DFT results

r2SCAN meta-GGA gives monoclinic Sc2AlBP4 in Cm, No. 8 a bulk modulus B0 of 83 GPa. SevenNet-l3i5 (machine-learned potential) predicts that orthorhombic TiNbSi2 in Immm, No. 71 has a bulk modulus B0 of 146 GPa. DFT (PBEsol) gives rhombohedral ScGa2AlO6 in R3, No. 146 a bulk modulus B0 of 211 GPa. SevenNet-0 (machine-learned potential) gives rhombohedral TiAl3O6 in R3, No. 146 a bulk modulus B0 of 198 GPa. DFT (PBEsol) predicts that monoclinic In4Se3S in Pm, No. 6 has a bulk modulus B0 of 32 GPa. DFT (PBE) gives cubic In4Sb3As in P-43m, No. 215 a bulk modulus B0 of 39 GPa. PET-MAD-S 1.6 (machine-learned potential) predicts that rhombohedral Pb6SnS7 in R-3m, No. 166 has a bulk modulus B0 of 56 GPa. PET-OMAD-S (machine-learned potential) gives Si8Ge6SnC in Cm a bulk modulus B0 of 82 GPa. PET-OMat-S (machine-learned potential) predicts that monoclinic Al7P3Sb4 in C2, No. 5 has a bulk modulus B0 of 61 GPa. GFN1-xTB (tight binding) gives monoclinic In3AlGa2P3As3 in Cm, No. 8 a bulk modulus B0 of 63 GPa. In the lab, HfS2 (P-3m1) shows a bulk modulus of 31.9 GPa. PBE+D3(BJ) gives 1T-HfS2 in P-3m1, No. 164 a bulk modulus B0 of 39 GPa. GFN1-xTB (tight binding) gives orthorhombic Al4PAs3 in Amm2, No. 38 a bulk modulus B0 of 69 GPa. As measured, Mo (Im-3m) has a bulk modulus of 261 GPa (fiber). r2SCAN meta-GGA predicts that body-centered cubic Mo has a bulk modulus B0 of 272 GPa. MACE-MPA-0 (machine-learned potential) predicts that GeSiS3O in P1 has a bulk modulus B0 of 25 GPa. MACE-MPA-0 (machine-learned potential) gives orthorhombic AuIn4 in Ccce, No. 68 a bulk modulus B0 of 42 GPa. PET-OMat-S (machine-learned potential) predicts that Si10C8SnGe in P1 has a bulk modulus B0 of 152 GPa. PET-OMAD-S (machine-learned potential) gives trigonal Sn2GeSeTe2 in P3m1, No. 156 a bulk modulus B0 of 38 GPa. SevenNet-l3i5 (machine-learned potential) gives monoclinic Ga3Al3As5P in Cm, No. 8 a bulk modulus B0 of 65 GPa. In the lab, Sc (α, hcp, P63/mmc) shows a bulk modulus of 56.7 GPa (300 K). r2SCAN meta-GGA predicts that fcc Sc has a bulk modulus B0 of 51 GPa. DFT (PBEsol) gives rhombohedral Li2TaNbO6 in R3, No. 146 a bulk modulus B0 of 88 GPa. MACE-MPA-0 (machine-learned potential) gives monoclinic FeMoSi2 in P21, No. 4 a bulk modulus B0 of 172 GPa. PET-MAD-S 1.6+D3(BJ) (machine-learned potential) gives trigonal HfSiC2 in P3m1, No. 156 a bulk modulus B0 of 174 GPa. SevenNet-0 (machine-learned potential) gives EuPb3Te4 in Pm-3m a bulk modulus B0 of 37 GPa. PET-OMat-S (machine-learned potential) predicts that monoclinic In2GaN3 in Cm, No. 8 has a bulk modulus B0 of 132 GPa. As measured, Ba2ZnTeO6 (12-layer polytype, R-3m) has a bulk modulus of 108 GPa (powder, synchrotron X-ray diffraction in a diamond anvil cell with neon). DFT (PBE) predicts that cubic Ba2ZnTeO6 in Fm-3m, No. 225 has a bulk modulus B0 of 108 GPa. DFT (PBEsol) gives tetragonal LaSi2NbO8 in I-4m2, No. 119 a bulk modulus B0 of 186 GPa. Experiment gives Ag (Fm-3m) a bulk modulus of 103.6 GPa. DFT (PBEsol) gives cubic Ag in Fm-3m, No. 225 a bulk modulus B0 of 119 GPa. Experiment gives ZrGeO4 (I41/a) a bulk modulus of 238 GPa. MACE-MPA-0 (machine-learned potential) predicts that monoclinic ZrGeO4 in P21/c, No. 14 has a bulk modulus B0 of 208 GPa. vdW-DF gives tetragonal ZnCdO2 in P-4m2, No. 115 a bulk modulus B0 of 112 GPa. PET-MAD-S 1.6 (machine-learned potential) predicts that KNa3Au8 in P3m1 has a bulk modulus B0 of 71 GPa. PET-OMat-S (machine-learned potential) predicts that orthorhombic NaSc3HgSb2As2 in Cmm2, No. 35 has a bulk modulus B0 of 40 GPa. DFT (PBEsol) gives trigonal In3P2Sb in P3m1, No. 156 a bulk modulus B0 of 56 GPa.